Simulation summary

formula & symmetry & system & theory & result & experiment \\
\hline
tetragonal Pb$_2$Cl$_3$F & P-4m2, #115 & - & r²SCAN & formation enthalpy -1.61 eV atom⁻¹ & - \\
hexagonal ScAuGe & P-6m2, #187 & - & r²SCAN & ρ 9.36 g/cc; energy relative to competing phases 18 meV atom⁻¹; E$_{coh}$ per atom 4.53 eV atom⁻¹; D(E$_F$) 0.14 per eV per atom & - \\
CoGe2 & Fm-3m & - & GGA-PBEsol & bulk resistivity at room temperature 18.0 μΩ cm & CoGe2 (phase not stated): resistivity = 35 μΩ cm \\
rhombohedral KTaTe$_2$ & R3m, #160 & - & r2SCAN+rVV10 & computed E$_{gap}$ 0.80 eV & - \\
tetragonal CaCl$_2$ & I4$_1$/amd, #141 & - & HSE & computed E$_g$^dir 7.30 eV; ρ 1.94 g/cc; energy relative to competing phases 15 meV atom⁻¹ & CaCl2 (Pnnm): band gap = 10.5 eV (single crystal, XPS and quantum yield); CaCl2 (hydrophilite, Pnnm): density = 2.15 g/cm³ \\
Ba2ZrSe4 & P42/ncm & - & r2SCAN, of the electrons alone, at long wavelengths & Δn 0.233; optical refractive index 2.726 & - \\
trigonal Ra$_3$BaPt$_2$ & P3m1, #156 & - & r²SCAN & total magnetic moment per atom 0.00 μB per atom & - \\
tetragonal AgIF$_4$ & I4/mcm, #140 & - & r2SCAN+D4 & principal component of the electric field gradient at the iodine nucleus -232.24 10²¹ V/m²; EFG asymmetry parameter η at I 0.01; frequency of the upper ¹²⁷I NQR line 1159.0 MHz & - \\
monoclinic AuBrCl$_2$ & C2/m, #12 & - & rev-vdW-DF2 & computed E$_g$^dir 0.84 eV & - \\
orthorhombic SrPd$_5$P$_3$ & Cmcm, #63 & - & a learned potential, quasi-harmonic to first order, on a structure that the potential relaxed and DFT didn't & direction-averaged linear CTE at 300 K (MLIP) 12.1 10⁻⁶/K; MLIP-predicted mean CLTE, 300 K to 1000 K 12.7 10⁻⁶/K; average Grüneisen parameter at 300 K from a machine-learning potential 2.15; constant-volume temperature derivative of pressure at 300 K from a machine-learned force field 4.97 MPa/K; axial thermal expansivity along a at T = 300 K using a machine-learned force field 17.1 10⁻⁶/K; linear thermal expansion coefficient along the b axis at 300 K from a machine-learned potential 11.9 10⁻⁶/K & - \\
cubic Mg$_4$Rh$_7$P$_6$ & Im-3m, #229 & - & r²SCAN & ρ 6.89 g/cc; energy relative to competing phases -12 meV atom⁻¹; E$_{coh}$ per atom 4.68 eV atom⁻¹; D(E$_F$) 0.26 per eV per atom & - \\
rhombohedral ScInSi$_2$Se$_6$ & R3, #146 & - & r2SCAN+rVV10 & computed Kane energy E$_P$ of the lowest direct interband transition 0.45 eV; computed blueshift of the optical absorption onset from the electronic band gap 0.25 eV & - \\
tetragonal RbPtH & P4/mmm, #123 & - & r2SCAN+rVV10 & volume 20.7 Å³ per atom & - \\
hexagonal LaCdGa & P6$_3$mc, #186 & - & GGA-PBEsol & ρ 7.26 g/cc; D(E$_F$) 0.11 per eV per atom & - \\
tetragonal Rh$_2$InH$_2$ & I4/mmm, #139 & - & r²SCAN & volume 10.4 Å³ per atom & - \\
rhombohedral K$_2$Zn(SeO$_3$)$_2$ & R-3m, #166 & - & HSE & computed E$_{gap}$ 5.99 eV & - \\
Ti2Ge2SbTe & P4mm & - & r²SCAN & 300 K resistivity of 8-nm-wide square nanowires calculated with the r²SCAN functional 52.2 μΩ cm & - \\
trigonal Tc$_2$Al$_3$ & P-3m1, #164 & - & r2SCAN+rVV10 & ρ 5.62 g/cc; energy relative to competing phases 349 meV atom⁻¹; E$_{coh}$ per atom 5.05 eV atom⁻¹; D(E$_F$) 0.78 per eV per atom & density = 6.022 g/cm³ (X-ray) \\
tetragonal Li$_2$HgCl$_4$ & I-42m, #121 & - & r2SCAN+rVV10 & hydrostatic piezoelectric coefficient d$_h$ 0.0 pC/N; largest shear piezoelectric strain constant 59.4 pC/N; largest squared coupling factor of the thickness-shear mode 25.4 % & - \\
δ-Ni$_5$Ga$_3$ & - & - & r²SCAN & volume 11.5 Å³ per atom & volume = 11.92 Å³/atom (diffraction) \\
tetragonal Cs$_2$HgTe$_2$ & I4/mmm, #139 & - & r²SCAN & ρ 4.17 g/cc; E$_{coh}$ per atom 2.20 eV atom⁻¹ & - \\
monoclinic Ti$_3$Sn$_4$Ge$_2$F$_{24}$ & C2, #5 & - & a switching path & theoretical polarization switching field 9.9 MV/cm & - \\
hexagonal KZnP & P6$_3$/mmc, #194 & - & r2SCAN+rVV10 & maximum Brillouin figure of merit n⁷p²/(ρv) 165 10⁻⁹ m² s/kg; pressure coefficient of the mean refractive index -2.81 10⁻³ per GPa; maximum stress-optic constant C 18.08 per TPa; largest longitudinal-mode acousto-optic figure of merit 17.63 10⁻¹⁵ s³/kg & - \\
rhombohedral LaOF & R-3m & - & GGA-PBEsol & ρ 6.19 g/cc & LaOF (phase not stated): density = 6.02 g/cm³ \\
hexagonal ThAl$_2$ & P6$_3$/mmc, #194 & - & r²SCAN & total magnetic moment per atom 0.00 μB per atom & - \\
AsTeI & R3m & - & HSE06+D3 & total magnetic moment per atom 0.00 μB per atom & - \\
rhombohedral YAgSe$_2$ & R-3m, #166 & - & HSE & total magnetic moment per atom 0.00 μB per atom & - \\
MgSeO4 & Cmcm & temperature: 300 & Boltzmann equation in PET-MAD (on a structure that the potential relaxed and DFT didn't) & mean lattice thermal conductivity κ$_L$ at 300 K (BTE, machine learning potential) 8.30 W/(m K); largest eigenvalue of the κ$_l$ tensor at 300 K (MLIP + BTE) 10.50 W/(m K); LTC in the most thermally resistive direction at 300 K from the phonon Boltzmann equation with MLIP force constants 6.60 W/(m K); ratio of largest to smallest principal lattice thermal conductivity at 300 K from the phonon Boltzmann equation with a machine-learnt potential 1.59; average lattice thermal conductivity without isotope scattering at 300 K from the Boltzmann transport equation with a machine-learned interatomic potential 8.40 W/(m K); mean relative phonon linewidth at 300 K (BTE, machine-learning potential) 1.7 % & - \\
rhombohedral Li$_2$Ag$_3$ & R-3m, #166 & - & r²SCAN & volume 16.4 Å³ per atom & - \\
Ta2VN3 & P3 & - & r²SCAN & ρ 11.72 g/cc; E$_{coh}$ per atom 7.11 eV atom⁻¹; D(E$_F$) 0.109 per eV per atom & - \\
monoclinic ZrPoTe$_2$Cl$_6$ & P2, #3 & - & HSE06+D3 & volume 29.2 Å³ per atom & - \\
Li2Ba3CuAs3 & P-6m2 & gap: HSE06, wavelength: 589, thickness: 500 & GGA-PBE & computed Kane energy E$_P$ of the lowest direct interband transition 3.69 eV & - \\